Calculated properties

Q: What does PBE give for Pd4GeSi3 (Cmc2_1)?
A: The atomic volume is 16 Å³ per atom.

Task: estimate the LDA result for Cu4Hf3Ge2 (P-62m) (under uniaxial strain of +2.4% in the [11-20] direction).
Answer: atomic volume 15 Å³ per atom

Task: estimate the PBEsol+D3(BJ) result for NaCl-type NaBr (under uniaxial strain of +3% in the [001] direction).
Answer: atomic volume 25 Å³ per atom
In the lab, unstrained NaBr (Fm-3m) shows a volume of 26.65 Å³/atom (305 K, diffraction).

Task: estimate the MACE-MPA-0 (machine-learned potential) result for Ti2NaCP (P4mm).
Answer: atomic volume 19 Å³ per atom